Simulation summary

[SevenNet-l3i5 (machine-learned potential)] cubic BaSi2, +1.5% axial strain along [001] at fixed cross-section (remark: without LO-TO splitting): highest-frequency Γ mode without LO–TO splitting = 227 cm-1 [measured: BaSi2 (orthorhombic, Pnma): highest zone-centre phonon = 486 cm⁻¹ (film, Raman microscopy)]
[DFT (PBEsol)] CaAuO2 (C2/m, No. 12): ΔHf = -1.6 eV atom⁻¹
[PBEsol+U] CuAgB2S4 (I-4, No. 82), ε_biax = +2.4% in the (100) plane: mean atomic volume = 15 Å³ per atom
[LAK] LiMgP (P6_3mc, No. 186): average electron effective mass = 0.52 m_0
[DFT (PBEsol)] V2Cr2Mo (Amm2, No. 38): mean atomic volume = 13 Å³ per atom
[hybrid DFT (HSE06)] Rb2KTlCl4 (P2/m, No. 10): minimum optical phonon frequency ω_min at the Γ point (imaginary modes negative) = 34.28 cm-1
[AM05] Mg2SiO4 (Fd-3m, No. 227) (remark: without LO-TO splitting): highest-frequency Γ mode without LO–TO splitting = 810 cm-1 [measured: highest zone-centre phonon = 837 cm⁻¹ (spinel, powder, micro-Raman)]
[HISS] NiAs-type SnCu (P63/mmc), +1% biaxial strain in the (0001) plane (remark: without LO-TO splitting): highest-frequency Γ mode without LO–TO splitting = 232 cm-1
[GFN1-xTB (tight binding)] Pb4SSe2Te (R3m, No. 160), ε_biax = +1.5% in the (11-20) plane: minimum optical phonon frequency ω_min at the Γ point (imaginary modes negative) = 39.91 cm-1
[DFT-LDA] ordered Ga0.5Al0.5P (P3m1, No. 156): mean atomic volume = 20 Å³ per atom
[DFT (r2SCAN)] CaCdC4N4S4 (C2, No. 5): calculated direct gap Eg,dir = 3.427 eV
[hybrid DFT (HSE06)] SrCO3 (R3m), +1.5% uniaxial strain along [0001], other dimensions held: average nearest-neighbour interatomic distance = 1.540 Å, shortest Sr nearest-neighbour distance = 2.562 Å, maximum distance from Sr to its first-shell neighbors = 2.759 Å
[DFT (r2SCAN)] La2GaAl2Ge (P-6m2, No. 187), +1% equibiaxial strain in (0001), other strain components zero (remark: without LO-TO splitting): highest-frequency Γ mode without LO–TO splitting = 333 cm-1
[DFT-LDA] TeO2 (C2, No. 5), ε_biax = -1.5% in the (100) plane: calculated Eg = 3.0 eV [measured: unstrained TeO2 (amorphous): optical gap = 3.44 eV]
[revTPSS] RbAgMg2Sb2 (P4mm, No. 99) (remark: doubtful: it includes the strain energy of another functional's geometry): ΔE_mix vs. P4/nmm RbMgSb and P4/nmm AgMgSb = 46.30 meV per atom
[DFT (r2SCAN)] CdZn4S2Te3 (Cm) (remark: doubtful): directionally averaged hole effective mass (harmonic mean) = 0.267 m_0
[MACE-MPA-0 (machine-learned potential)] Ag2Cu2InSn (I4mm), on the lattice of Pd2Cu2InSn: minimum optical phonon frequency ω_min at the Γ point (imaginary modes negative) = 60.02 cm-1
[DFT (r2SCAN)] Ni2AgIn3 (Cmmm): ΔHf = -0.1 eV atom⁻¹
[BEEF-vdW] AgCu5 (P4/mmm, No. 123), P = 5 GPa: minimum optical phonon frequency ω_min at the Γ point (imaginary modes negative) = 81.66 cm-1
[DFT (r2SCAN)] In4Al2N5As (P3m1, No. 156): ΔHf = -0.3 eV atom⁻¹
[DFT (r2SCAN)] ordered In0.5Al0.5P (P3m1, No. 156), P = 2 GPa: minimum optical phonon frequency ω_min at the Γ point (imaginary modes negative) = 78.05 cm-1, lattice thermal conductivity (κxx + κyy + κzz)/3 at room temperature = 45.35 W/m-K, lattice thermal conductivity κ⊥ (normal to c) at room temperature = 51.55 W/m-K, c-axis κ_lat at room temperature = 32.94 W/m-K, directionally averaged lattice thermal conductivity at room temperature without isotope scattering = 45.53 W/m-K
[DFT (PBEsol)] W2Nb2Ge3Si5 (P4mm, No. 99): D(E) averaged from about 0.4 eV below to about 0.4 eV above EF = 0.268 states/eV per atom, Voigt–Reuss–Hill shear modulus = 150.7 GPa, polycrystalline Young's modulus (Hill) = 359.0 GPa, second-order elastic constant C11 = 422.4 GPa, second-order elastic constant C12 = 40.80 GPa, second-order elastic constant C13 = 97.40 GPa
[DFT (PBEsol)] SrCa2LaNi (P4/mmm, No. 123): second-order elastic constant C33 = 66.33 GPa, second-order elastic constant C44 = 19.14 GPa, ħω_p (directional average) = 2.647 eV, basal-plane Drude plasma energy ħω_p = 2.438 eV, unscreened plasma frequency along c = 3.022 eV, ρ × λ (directional average) = 26.86 10⁻¹⁶ Ω m²
[DFT (PBEsol)] SnGeO4 (I41md): ΔHf = -1.7 eV atom⁻¹